Computed values

* GeSi5 (Imm2, No. 44), -2.25% [010] uniaxial strain: GFN1-xTB (tight binding) volume per atom 22.1 Å^3/atom
* In2SrSe4 (I422, No. 97): WC volume per atom 28.2 Å^3/atom
* HfMgN2 (I41/amd, No. 141): PET-MAD-S 1.6 (machine-learned potential) volume per atom 11.1 Å^3/atom
* zinc-blende MgSe (F-43m, No. 216), P = 1 GPa: r2SCAN volume per atom 25.7 Å^3/atom
* Sn2HgMgAs2P2 (C2, No. 5): LDA volume per atom 25.5 Å^3/atom
* Ga2Ca2Se5 (P-3m1, No. 164): PET-MAD-S 1.6+D3(BJ) (machine-learned potential) volume per atom 25.8 Å^3/atom
* Cd4SSe3 (Pmn21, No. 31): vdW-DF-C09 volume per atom 27.6 Å^3/atom
* CaBa4Te5 (I4/mmm, No. 139), (110)-plane biaxial strain: +0.8%: PBE0 volume per atom 42.2 Å^3/atom
* PbO2 (Pnnm, No. 58), P = 1.5 GPa: PBEsol volume per atom 14.0 Å^3/atom [experiment: PbO2 (P42/mnm) at ambient pressure: volume = 13.88 Å³/atom (diffraction)]
* Cu4K4SeS3 (Imm2, No. 44), (010)-plane biaxial strain: +2.4%: PET-OMAD-S+D3(BJ) (machine-learned potential) volume per atom 20.9 Å^3/atom
* NbRh2 (Cmmm): r2SCAN volume per atom 14.9 Å^3/atom
* Ti5NbC6 (P-3m1, No. 164): PET-OMAD-S (machine-learned potential) volume per atom 10.1 Å^3/atom